With optB86b-vdW+U, we obtain for TaSbO5 (Cmcm) (remark: doubtful) a hole mass (harmonic mean over directions) of 1.597 m_e.
Calculations on 3R-MoS2 (R3m) with GFN1-xTB (tight binding) (remark: doubtful: it relaxed to a cell whose proportions differ from the given one's by over 8%) yield a shear modulus (Hill average) of 26.11 GPa, a Young's modulus (Hill average) of 67.25 GPa, an elastic constant C11 of 151.0 GPa, an elastic constant C12 of 44.15 GPa and an elastic constant C13 of 12.33 GPa. In the lab, MoS2 (phase not stated) shows a Young's modulus of 270 GPa (2D material).
With GGA-PBE, we obtain for rhombohedral Tl2CdSe2O6 (R-3m) (using the K2CdSe2O6 cell parameters) a hole mass (harmonic mean over directions) of 1.453 m_e.
Calculations on Sc3AlN4 (P-43m) with GW (G₀W₀@PBE) yield a calculated smallest direct gap of 3.498 eV.
With PET-OMat-S (machine-learned potential), we obtain for Mo3TlN (Pm-3m) a lowest optical phonon at the zone centre (negative if imaginary) of -40.82 cm⁻¹.
With rSCAN, we obtain for half-Heusler HfPtGe an electron effective mass of 0.99 electron masses.
Calculations on beta-lead(II) oxide with PBE+D3(BJ) yield an electron effective mass of 0.31 electron masses.
Calculations on a two-dimensional crystal of In2SSeTe with GGA-PBEsol (remark: doubtful) yield a work function of 5.69 eV.
With GGA-PBEsol, we obtain for tetragonal Co-In compound CoIn3 (P4_2/mnm) (biaxially strained by -1.5% in the (001) plane) a volume of 19.8 Å³ per atom. When unstrained CoIn3 (P42/mnm) is measured, the volume is 20.68 Å³/atom (diffraction).
With GGA-PBE, we obtain for monoclinic lanthanum yttrium lutetium oxide LaY2LuO6 (Cm) a lattice constant a of 13.48 Å, a lattice constant b of 3.545 Å, a lattice constant c of 6.760 Å, a density of 6.734 g/cm³, a mean distance to the nearest neighbour of 2.241 Å and a β of the conventional cell of 116.2 °.
Calculations on tetragonal lanthanum niobate (P-4m2) with HSE yield a calculated band gap of 2.79 eV. When LaNbO4 (C2/c) is measured, the optical gap is 4.35 eV (from a fit that allows for excitons, at an unstated temperature, by diffuse reflectance, on a powder).
Calculations on orthorhombic platinum nickel silicide PtNiSi2 (Pmc2_1) (biaxially strained by +3% in the (100) plane) with GGA-PBE yield a volume of 14.1 Å³ per atom.
Calculations on cubic rhenium trioxide (+1% uniaxial deformation along [001]) with r²SCAN yield a lowest optical phonon at the zone centre (negative if imaginary) of 315.6 cm⁻¹.
With GGA-PBE, we obtain for rhombohedral bismuth aluminum oxide BiAl3O6 (R3) a calculated band gap of 2.73 eV.
Calculations on rhombohedral Mg-Pb compound Mg5Pb (R32) with PW91 yield a volume of 24.1 Å³ per atom.
With EAM (force field), we obtain for orthorhombic Co-Fe-Pt-Ni compound CoFePt2Ni4 (Pmmm) (biaxially strained by -1.6% in the (001) plane) a volume of 11.5 Å³ per atom.